Within HSE06, an Ag substitutional on Mn (Ag_Mn) in Bi2Mn2Ca [P-3m1] (on 1 of 12 sublattice sites) (remark: doubtful: the moment doesn't fit the electron count, so bands are partly filled on this k-mesh) is found to have a calculated widest gap near the Fermi level of 0.726 eV, a calculated gap between filled and empty levels of 0.000 eV, a net spin moment of the cell of 5 μB and a largest spin moment on one atom of 4.446 μB.
NiZn4P7 [P1] (middle dopant–dopant configuration) was studied in HSE06, where its calculated widest gap near the Fermi level equals 0.769 eV and its calculated gap between filled and empty levels equals 0.769 eV.
ordered K1.5Na1.5Bi [P3m1] was studied in HSE06, where its calculated widest gap near the Fermi level equals 0.343 eV and its calculated gap between filled and empty levels equals 0.343 eV.
Within r2SCAN+D3(BJ)-ATM, rubidium lithium molybdate [Cc] is found to have a calculated widest gap near the Fermi level of 5.042 eV and a calculated gap between filled and empty levels of 5.042 eV.
Within HSE06, a neutral Ge monovacancy (V_Ge) in InNaGe2O6 pyroxene (40-site supercell) is found to have a calculated widest gap near the Fermi level of 3.014 eV and a calculated gap between filled and empty levels of 3.014 eV.
Ba2NCl [R-3m] was studied in B3PW91, where its calculated widest gap near the Fermi level equals 2.376 eV and its calculated gap between filled and empty levels equals 2.376 eV.
rhombohedral LaAlO3 [R-3c] was studied in HSE06, where its calculated widest gap near the Fermi level equals 5.460 eV and its calculated gap between filled and empty levels equals 5.460 eV. Experimentally, LaAlO3 (R-3c) has a band gap of 5.6 eV (single crystal, optical measurement).
Within HSE06+D3(BJ), In substituting for Se (site 2 of 2) in GaSe [P-6m2] (1 in 16) (remark: doubtful) is found to have a calculated widest gap near the Fermi level of 0.300 eV. In experiments on undoped GaSe (layered bulk, P-6m2), the band gap is 2.1 eV (photoluminescence).
A Ni substitutional on In (Ni_In) in CuAu-ordered copper indium sulfide (on 1 of 8 sublattice sites) was studied in HSE06 (remark: doubtful: the moment doesn't fit the electron count, so bands are partly filled on this k-mesh), where its calculated widest gap near the Fermi level equals 1.125 eV, its calculated gap between filled and empty levels equals 0.000 eV, its net spin moment of the cell equals 1.25 μB and its largest spin moment on one atom equals 1.440 μB. When undoped CuInS2 (I-42d) is measured, the band gap is 1.5 eV (optical absorption and thermoreflectance).
A Sb substitutional on Cd (Sb_Cd) in ZnHgCd2Se4 [Amm2] (on 1 of 8 sublattice sites) was studied in HSE06, where its calculated widest gap near the Fermi level equals 1.104 eV and its calculated gap between filled and empty levels equals 0.000 eV.
A Sn substitutional on Ga (Sn_Ga) (site 4 of 6) in Ga6Te3SeS2 [Cm] (on 1 of 18 sublattice sites) was studied in HSE06+D3(BJ), where its calculated widest gap near the Fermi level equals 1.171 eV and its calculated gap between filled and empty levels equals 0.000 eV.
Within HSE06, an Al substitutional on B (Al_B) in Ga2SrB2O7 [R32] (on 1 of 8 sublattice sites) is found to have a calculated widest gap near the Fermi level of 5.495 eV and a calculated gap between filled and empty levels of 5.495 eV.
Within HSE12s, zinc-blende silicon carbide is found to have a calculated widest gap near the Fermi level of 2.254 eV and a calculated gap between filled and empty levels of 2.254 eV. When SiC (F-43m) is measured, the band gap is 2.3 eV (3C, indirect).
Al7P3As4 [Cm] was studied in HSE06, where its calculated widest gap near the Fermi level equals 2.091 eV and its calculated gap between filled and empty levels equals 2.091 eV.
Within r2SCAN, a neutral Ag monovacancy (V_Ag) (10-fold site) in Ag5F3Br2 [C2/m] (30-site supercell) is found to have a calculated widest gap near the Fermi level of 0.835 eV and a calculated gap between filled and empty levels of 0.000 eV.
barium zinc oxysulfide [P3m1] was studied in HSE03, where its calculated widest gap near the Fermi level equals 3.284 eV and its calculated gap between filled and empty levels equals 3.284 eV. In experiments on BaZnOS (Cmcm), the band gap is 3.9 eV (powder, diffuse reflectance).